ordered Sn0.6Si0.3Ge0.1 (R3m, rhombohedral), +1% strain applied along the [11-20] axis
functional: PBEsol
energy relative to the unstrained structure: 0.744 meV/atom
axial stress under uniaxial loading (tensile positive): 0.824 GPa

SrYAuSe3 (Cmcm)
functional: PBEsol
bulk modulus B: 53 GPa

Mo2VHf2 (R-3m, rhombohedral)
functional: LDA
computed energy gap: 0.00 eV

Li4HF3 (Pm-3m, cubic), +2.25% [110]/[001] shear strain
functional: HSE06
computed smallest direct gap: 8.596 eV
energy relative to the unstrained structure: 0.788 meV/atom
τ: 1.390 GPa

ZnLaP (Cmcm, orthorhombic)
functional: LDA
electronic DOS in a window of about ±0.4 eV centered on the Fermi energy: 0.418 states/eV per atom

AgPdSc (I4mm, tetragonal)
functional: PBEsol
remark: without LO-TO splitting
maximum zone-center phonon frequency (no LO-TO splitting): 227 1/cm

Ca2GeSe4 (Ama2)
functional: PBEsol
ΔE_f: -1.24 eV atom⁻¹

NbBiO4 (C2, monoclinic)
functional: HSE06
ρ_calc: 6.534 g cm⁻³
mean nearest-neighbour (NN) spacing: 1.928 Å
cell length a: 6.034 Å
c lattice constant: 5.854 Å
angle between the a and c axes of the conventional cell: 111.7 degrees
average distance from the Nb site to its 4 nearest neighbors: 1.894 Å
experimental value: NbBiO4 (phase not stated): density = 7.297 g/cm³ (from XRD lattice parameters)

VNaK2O8 (I-42m, tetragonal)
functional: DD-RSH-CAM
computed energy gap: 6.11 eV

Cu3V (I4/mmm, tetragonal), in the VNi3 lattice
functional: PBEsol+SOC
total magnetic moment per atom: 0.27 μB per atom

BiInS3 (Pnma, orthorhombic)
functional: r²SCAN+D3(BJ)-ATM
CBM effective mass: 0.39 m_e

Cu4AgCa (F-43m, cubic)
functional: HSE06
remark: doubtful: it includes the strain energy of another functional's geometry
ΔE_f: -0.10 eV atom⁻¹

BeO (F-43m, cubic)
functional: HSE06
computed smallest direct gap: 9.531 eV
experimental value: BeO (P63mc): band gap = 10.6 eV

Li2O (Fm-3m), +2.25% shear strain between [001] and [110]
functional: r2SCAN
softest optical mode frequency at q = 0 (negative if unstable): 440.1 1/cm
ε_∞ (isotropic average): 2.736
directionally averaged long-wavelength refractive index: 1.654
experimental value: unstrained Li2O (Fm-3m): electronic permittivity = 2.68 (infrared reflectivity), refractive index = 1.644 (at 589.3 nm, 293 K)

GaZn2CuTe4 (I-42m, tetragonal), (100) in-plane biaxial strain of -1.6%
functional: optB88-vdW
energy relative to the unstrained structure: 3.092 meV/atom
avg. in-plane stress (+ = tension): -1.077 GPa

GaAgBa2 (R3m, rhombohedral)
functional: SevenNet-l3i5 (machine-learned potential)
elastic stiffness coefficient c11: 34.14 GPa
elastic stiffness coefficient c12: 26.64 GPa
elastic stiffness coefficient c13: 1.24 GPa
elastic stiffness coefficient c33: 0.63 GPa
elastic stiffness coefficient c44: -0.03 GPa